PdNiSi (P3m1) | GGA-PBEsol | N(E) within ~0.2 eV of EF 0.492 states/eV per atom
TiZrSi2 (No. 31), uniaxial strain ∥ [010]: -4.5% | DFT-LDA (remark: doubtful: the average over energy may be far from the value at the Fermi level itself, and can even change the other way) | N(E) within ~0.2 eV of EF 0.306 states/eV per atom
WVO5 (No. 107) | GGA-PBE | N(E) within ~0.2 eV of EF 0.323 states/eV per atom
CrNbB7C (No. 6) | DFT-LDA | N(E) within ~0.2 eV of EF 0.135 states/eV per atom
GaNa2BC2 (No. 187) | r²SCAN | N(E) within ~0.2 eV of EF 0.121 states/eV per atom
NbMoCN (P3m1), +0.5% uniaxial strain along [0001] | GGA-PBE | N(E) within ~0.2 eV of EF 0.375 states/eV per atom | mean magnitude of the group velocity on the Fermi surface 3.243 10⁵ m/s
Ti2SiGe (No. 10), uniaxial strain ∥ [100]: -3.6% | r²SCAN | N(E) within ~0.2 eV of EF 0.465 states/eV per atom | strain energy per atom 9.951 meV/atom | uniaxial stress σ (positive in tension) -6.239 GPa
VSnSeTe3 (No. 156) | GGA-PBE | N(E) within ~0.2 eV of EF 0.424 states/eV per atom | spin polarisation of the electronic states near the Fermi level -2.80 % | highest spin moment of any atom 1.456 μB
Nb4CN2 (No. 139) | DFT-LDA | N(E) within ~0.2 eV of EF 0.472 states/eV per atom
MnP (P63/mmc) | AM05 (remark: doubtful: it relaxed to a cell whose proportions differ from the given one's by over 8%) | N(E) within ~0.2 eV of EF 0.809 states/eV per atom | mean magnitude of the group velocity on the Fermi surface 2.931 10⁵ m/s | spin polarisation of the electronic states near the Fermi level 16.61 % | highest spin moment of any atom 1.079 μB [experimental value: MnP (Pnma): ordered moment 1.3 μB (for Mn)]
Nb2NAsO (No. 10), at a pressure of 4 GPa | GGA-PBEsol | N(E) within ~0.2 eV of EF 0.504 states/eV per atom
CuAuF2 (No. 160), at a pressure of 1.5 GPa | GGA-PBE (remark: doubtful) | N(E) within ~0.2 eV of EF 0.743 states/eV per atom | spin polarisation of the electronic states near the Fermi level -58.41 %